Computed values

compound & symmetry & system & theory & remark & result & experiment \\
\hline
In2Pd3Zn & #123 & - & r2SCAN & - & volume 16.3 Å³ per atom & - \\
Ge2MoSiO6 & R3 & - & PBEsol+SOC & - & density of states within about 0.4 eV of the Fermi level 0.320 states/eV per atom; largest spin moment on one atom 1.605 μB; largest orbital moment on one atom, in size 0.079 μB & - \\
Au2SnSb & #166 & +1.5% (11-20) biaxial strain & r2SCAN+rVV10 & - & density of states within about 0.2 eV of the Fermi level 0.440 states/eV per atom; mean Fermi velocity 10.37 10⁵ m/s; energy relative to the unstrained cell 2.983 meV/atom; mean in-plane stress, positive in tension 1.355 GPa & - \\
C15 TiCo2 & - & - & SevenNet-0 (machine-learned potential) & without LO-TO splitting & top optical phonon 394 cm⁻¹ & - \\
thortveitite-type indium disilicate & - & under uniaxial strain of +2% in the [001] direction, other dimensions fixed & HSE06 & without LO-TO splitting & top optical phonon 1137 cm⁻¹ & unstrained In2Si2O7 (C2/m): highest zone-centre phonon 1175 cm⁻¹ (infrared spectroscopy) \\
anticotunnite lithia & - & +0.5% [010] uniaxial strain & AM05 & - & volume 7.9 Å³ per atom & unstrained Li2O (Fm-3m): volume 8.22 Å³/atom (diffraction) \\
CuSc2O & R3m & +3% biaxial strain in the (0001) plane & HSE06 & - & lowest optical phonon at the zone centre (negative if imaginary) 142.4 cm⁻¹ & - \\
6H-silicon carbide & #186 & +2% (11-20) biaxial strain & r2SCAN & - & lattice constant a 3.121 Å; lattice constant c 15.41 Å; density 3.114 g/cm³; mean distance to the nearest neighbour 1.897 Å; shortest distance from Si to its first shell of neighbours 1.897 Å; longest distance from Si to its first shell of neighbours 1.927 Å & unstrained SiC (6H, P63mc): a = 3.082, c = 15.112 Å, density 3.21 g/cm³ \\
GeAs2S4 & R-3m & - & r2SCAN+rVV10 & - & lowest optical phonon at the zone centre (negative if imaginary) -94.89 cm⁻¹ & - \\
NiAs-type aluminum arsenide & - & +1.2% (0001) biaxial strain & r2SCAN & - & lattice constant a 3.806 Å; lattice constant c 5.863 Å; density 4.601 g/cm³; mean distance to the nearest neighbour 2.641 Å; shortest distance from Al to its first shell of neighbours 2.641 Å; longest distance from Al to its first shell of neighbours 2.641 Å & unstrained AlAs (zincblende, F-43m): density 3.76 g/cm³ \\
NiCu4In & #191 & - & r2SCAN & - & volume 12.9 Å³ per atom & - \\
HfPd2 & Immm & on the lattice of TaPd2 & r2SCAN+rVV10+SOC & - & density of states within about 0.2 eV of the Fermi level 0.499 states/eV per atom; mean Fermi velocity 5.022 10⁵ m/s & - \\
Pt4Te4SSe3 & #8 & keeping the Sn4Te4SSe3 lattice & rVV10 & without LO-TO splitting & top optical phonon 212 cm⁻¹ & - \\
CaSn4Se3S2 & Cm & - & r2SCAN & without LO-TO splitting & top optical phonon 210 cm⁻¹ & - \\
HfAu2Ga & #123 & - & AM05 & - & density of states within about 0.2 eV of the Fermi level 0.653 states/eV per atom; mean Fermi velocity 5.296 10⁵ m/s & - \\
CaSnF6 & #149 & under 4 GPa & GLLB-SC & - & calculated band gap 10.22 eV & - \\